Task: estimate the PET-MAD-S 1.6 (machine-learned potential) result for Ag$_{3}$Ca$_{4}$Ge (R-3m) (external pressure of 1.5 GPa).
Answer: cell volume per atom 23.7 Å³/atom

Q: What does r2SCAN give for Pt$_{3}$ReSc$_{2}$Si$_{4}$ (P-4m2)?
A: The cell volume per atom is 16.4 Å³/atom.

Q: What does PET-MAD-S 1.6 (machine-learned potential) give for GeCSn6 (Cmm2)?
A: The cell volume per atom is 29.8 Å³/atom.

Measurements on unstrained SiO2 (C2/c) find a volume of 12.67 Å³/atom (298 K, diffraction).
Task: estimate the BKS (force field) result for moganite (silicon dioxide) (ε$_{biax}$ = +1.6% in the (010) plane) (remark: doubtful).
Answer: cell volume per atom 12.4 Å³/atom

Task: estimate the r2SCAN result for Zr2PdSi2 (Immm).
Answer: cell volume per atom 17.0 Å³/atom

Measurements on unstrained C4H7I2NS2 (Cc) find a volume of 15.58 Å³/atom (293 K, diffraction).
Q: What does PET-MAD-S 1.6 (machine-learned potential) give for C$_{4}$H$_{7}$I$_{2}$NS$_{2}$ (Cc) (uniaxial strain ε = +0.8% along [010])?
A: The cell volume per atom is 15.9 Å³/atom.

Task: estimate the r2SCAN result for CoCa$_{4}$Se$_{5}$ (R-3m).
Answer: cell volume per atom 24.3 Å³/atom

Q: What does HSE06 give for ordered Hf$_{0.25}$Zr$_{0.25}$Ti$_{1.5}$Mn (I4/mmm) (external pressure of 15 GPa)?
A: The cell volume per atom is 14.1 Å³/atom.